We ran vdW-DF-cx on the (001) surface of ZrTa2C3 in Immm (14.5 Å film) and found that its E_vac − E_F is 4.15 eV.
When TiAl(001) in C2/m (thickness t = 13.0 Å) is calculated with DFT-LDA, the DOS near E_F (about ±0.2 eV) is 0.884 states/eV per atom.
When a sheet of PbSiAs2 in R3m (3 layers) is calculated with PET-OMat-S+D3(BJ) (machine-learned potential), the cleavage energy is 0.26 J/m2.
We ran GGA-PBE on NaLaO2(110) in I4_1/amd (thickness t = 5.1 Å) and found that its ionisation energy is 3.04 eV.
When the (100) surface of Hf3CN2 in C2/m (14.6 Å film) is calculated with r²SCAN, the calculated VBM–CBM gap is 0.00 eV.
When CdZnSSe in P3m1 is calculated with PBE0@PBE, the calculated VBM–CBM gap is 2.91 eV. In experiments on Cd0.5Zn0.5S0.5Se0.5 (wurtzite, P63mc), the band gap is 2.45 eV (film, 300 K, optical transmission).
When Nb substituting for Zr in HfSnZr2O6S2 in Fmm2 (1 out of 4) is calculated with GGA-PBEsol, the lattice parameter a is 7.222 angstrom, the lattice parameter b is 7.530 angstrom, the c lattice constant is 12.55 angstrom, the average distance from the impurity site to the 4 nearest atoms is 1.928 angstrom and the volume change per atom is -1.620 %.
When BeO(001) in P4_2/mnm (thickness t = 4.0 Å) is calculated with SevenNet-l3i5+D3(BJ) (machine-learned potential), the E_surf is 2.19 J/m2.